First-principles data

compound & space group & system & experiment & theory & cell volume per atom [Å3/atom] \\
\hline
BaPbTi2O6 & Pmm2 & - & - & GGA-PBEsol & 12.6 \\
CrSi2-type tantalum digermanide & - & at 15 GPa & TaGe2 (P6222) at ambient pressure: volume = 15.79 Å³/atom (diffraction) & DFT-LDA & 14.4 \\